| Crystal | Space group | Case | Functional | Remark | ω_max(Γ) [cm⁻¹] | experimental value |
|---|---|---|---|---|---|---|
| alpha-BiBO | - | biaxially strained by +0.75% in the (100) plane | PET-MAD-S 1.6 (machine-learned potential) | doubtful: it relaxed to a cell whose proportions differ from the given one's by over 8%; without LO-TO splitting | 1435 | unstrained BiB3O6 (C2): highest zone-centre phonon = 1484 cm⁻¹ (single crystal, 300 K, polarized infrared reflectivity) |
| rocksalt scandium monosulfide | - | - | MACE-MPA-0 (machine-learned potential) | without LO-TO splitting | 283 | - |
| MoWS4 | P-6m2 | +2% biaxial strain in the (0001) plane, other dimensions held | optB88-vdW | without LO-TO splitting | 440 | - |
| rock-salt MgSe | Fm-3m | -0.75% uniaxial strain along [110] | DFT (PBE) | without LO-TO splitting | 178 | - |
| Ga2B3N4As | #44 | - | MACE-MPA-0 (machine-learned potential) | doubtful: it relaxed to a cell whose proportions differ from the given one's by over 8%; without LO-TO splitting | 913 | - |
| YScF6 | P-3m1 | - | SevenNet-l3i5+D3(BJ) (machine-learned potential) | without LO-TO splitting | 592 | - |
| InAlAs2 | P-3m1 | - | MACE-MPA-0 (machine-learned potential) | without LO-TO splitting | 198 | - |
| InGaPSb | #156 | - | DFT (PBEsol) | without LO-TO splitting | 329 | - |
| BC8 silicon | - | at p = 4.5 GPa | DFT (PBE) | without LO-TO splitting | 480 | Si (diamond cubic, Fd-3m) at ambient pressure: highest zone-centre phonon = 520.4 cm⁻¹ (Raman spectroscopy) |
| MgHfSi2O7 | #5 | - | MACE-MPA-0 (machine-learned potential) | without LO-TO splitting | 1093 | - |
| GeBiSbTe4 | - | sheet | SevenNet-0 (machine-learned potential) | without LO-TO splitting | 161 | - |
| NiAs-type scandium monotelluride | #194 | - | DFT (PBEsol) | without LO-TO splitting | 228 | - |